DFT results

* Pb5Se2Sn2Te5 (No. 160), at 1 GPa: SevenNet-l3i5 (machine-learned potential) cell volume per atom 32.3 Å^3/atom
* CaO8Sc4Sr (No. 38), cell parameters taken from SrCaY4O8: MS-PBEl calculated VBM–CBM gap 3.40 eV
* B1 barium sulfide: r²SCAN shear modulus (VRH average) 25.92 GPa, modulus of elasticity (Hill average) 65.12 GPa, C11 98.45 GPa, C12 17.61 GPa, C44 19.10 GPa
* SiC2N4 (Pn-3m), +3% biaxial strain in the (001) plane: DSH (remark: doubtful: the step to a band edge, which was taken from another method's bands, may not hold here) calculated lowest direct bandgap 7.526 eV
* AgAl6Co2Cu (No. 156), at 6 GPa: LDA calculated VBM–CBM gap 0.00 eV
* SrB2S4 (R-3), +1% biaxial strain in the (0001) plane: GGA-PBEsol cell volume per atom 21.9 Å^3/atom; vs measured: unstrained SrB2S4 (R-3): volume 21.93 Å³/atom (diffraction)
* Ag2CuS2 (No. 14), at 16 GPa: WC DOS near E_F (about ±0.2 eV) 0.341 states/eV per atom
* H2OSe (No. 29), at 4.5 GPa: HSE06+D3 cell volume per atom 10.4 Å^3/atom
* TaCo2Ni (I-4m2): rev-vdW-DF2 net magnetization 0.38 μB/atom
* L12 TiCo3 (Pm-3m): GGA-PBEsol E_f -0.29 eV per atom
* HSbTe2 (No. 12): rev-vdW-DF2 (remark: without LO-TO splitting) maximum zone-center phonon frequency (no LO-TO splitting) 1897 cm^-1
* IrNi2PtSc2 (No. 15), +3.38% shear deformation between [001] and [010]: vdW-DF-C09 DOS near E_F (about ±0.4 eV) 0.866 states/eV per atom